Calculated properties

Calculations on CdZnHg2STe3 (Amm2) with r2SCAN (remark: without LO-TO splitting) yield a highest phonon wavenumber at q = 0 (without LO–TO splitting) of 228 cm⁻¹.

Calculations on Pb₂MgS₃ (Immm, #71) with PBEsol (remark: without LO-TO splitting) yield a highest phonon wavenumber at q = 0 (without LO–TO splitting) of 249 cm⁻¹.

With r2SCAN, we obtain for delta-AuSn (P63/mmc) (+1% uniaxial strain along [0001], other dimensions held) (remark: without LO-TO splitting) a highest phonon wavenumber at q = 0 (without LO–TO splitting) of 149 cm⁻¹.

With BEEF-vdW, we obtain for IrLiSe₂ (R3̄m, #166) (remark: without LO-TO splitting) a highest phonon wavenumber at q = 0 (without LO–TO splitting) of 196 cm⁻¹.

Calculations on Ca2Al3 (Immm) with HSE06 (remark: without LO-TO splitting) yield a highest phonon wavenumber at q = 0 (without LO–TO splitting) of 352 cm⁻¹.

With SevenNet-l3i5 (machine-learned potential), we obtain for K4Br2IClF4 (Amm2) (remark: without LO-TO splitting) a highest phonon wavenumber at q = 0 (without LO–TO splitting) of 294 cm⁻¹.

With PBEsol, we obtain for Ni₆MoHf (P6̄m2, #187) (remark: without LO-TO splitting) a highest phonon wavenumber at q = 0 (without LO–TO splitting) of 267 cm⁻¹.

With HSE03, we obtain for CuRb₃I₂ (Immm, #71) (remark: without LO-TO splitting) a highest phonon wavenumber at q = 0 (without LO–TO splitting) of 74 cm⁻¹.

Calculations on KBi2NbO6 (C2/m) with HSE06 (remark: without LO-TO splitting) yield a highest phonon wavenumber at q = 0 (without LO–TO splitting) of 861 cm⁻¹.

With PBEsol, we obtain for AlGaN₂ (R3̄m, #166) (+1.6% [112̄0] uniaxial strain) (remark: without LO-TO splitting) a highest phonon wavenumber at q = 0 (without LO–TO splitting) of 676 cm⁻¹.

Calculations on 8H-SiC (at 6 gigapascals) with r2SCAN+D4 (remark: without LO-TO splitting) yield a highest phonon wavenumber at q = 0 (without LO–TO splitting) of 997 cm⁻¹. Experiment gives SiC (3-layer polytype, F-43m) at ambient pressure a highest zone-centre phonon of 795 cm⁻¹ (Raman).

Calculations on Ga₃AlTe₆ (P1, #1) with HSE06 (remark: without LO-TO splitting) yield a highest phonon wavenumber at q = 0 (without LO–TO splitting) of 347 cm⁻¹.

With SevenNet-l3i5 (machine-learned potential), we obtain for B₂NP (I4̄2d, #122) (remark: without LO-TO splitting) a highest phonon wavenumber at q = 0 (without LO–TO splitting) of 782 cm⁻¹.

With r2SCAN, we obtain for AgScSSe (Cm, #8) ((010) plane strained biaxially by -1%) (remark: without LO-TO splitting) a highest phonon wavenumber at q = 0 (without LO–TO splitting) of 309 cm⁻¹.

Calculations on Al₃In₄P₂Sb₅ (R3m, #160) with MACE-MPA-0 (machine-learned potential) (remark: without LO-TO splitting) yield a highest phonon wavenumber at q = 0 (without LO–TO splitting) of 373 cm⁻¹.

Calculations on SnMn₂ZnO₆ (R3, #146) with PBEsol (remark: without LO-TO splitting) yield a highest phonon wavenumber at q = 0 (without LO–TO splitting) of 575 cm⁻¹.

With PBEsol, we obtain for Sn₄SeTe₃ (R3̄m, #166) (remark: without LO-TO splitting) a highest phonon wavenumber at q = 0 (without LO–TO splitting) of 141 cm⁻¹.

With PBEsol, we obtain for Co2Al2Si (P-3m1) (-2% uniaxial strain along [0001]) (remark: without LO-TO splitting) a highest phonon wavenumber at q = 0 (without LO–TO splitting) of 419 cm⁻¹.

With PBEsol, we obtain for Zr₂WTaC₄ (P2/m, #10) (remark: without LO-TO splitting) a highest phonon wavenumber at q = 0 (without LO–TO splitting) of 697 cm⁻¹.

With rVV10, we obtain for Ga₂Tl₂S₃Te (P3m1, #156) (at 1.5 gigapascals) (remark: without LO-TO splitting) a highest phonon wavenumber at q = 0 (without LO–TO splitting) of 262 cm⁻¹.

Calculations on CsHS (P2₁/m, #11) with HSE12 (remark: without LO-TO splitting) yield a highest phonon wavenumber at q = 0 (without LO–TO splitting) of 2706 cm⁻¹.

With PET-OMAD-S (machine-learned potential), we obtain for GeSiO₄ (P2/c, #13) (remark: without LO-TO splitting) a highest phonon wavenumber at q = 0 (without LO–TO splitting) of 836 cm⁻¹.

With r2SCAN, we obtain for Cd7S4Te3 (R3m) (remark: without LO-TO splitting) a highest phonon wavenumber at q = 0 (without LO–TO splitting) of 286 cm⁻¹.

With PBEsol, we obtain for In₅ZnCa (P4/mmm, #123) (remark: without LO-TO splitting) a highest phonon wavenumber at q = 0 (without LO–TO splitting) of 181 cm⁻¹.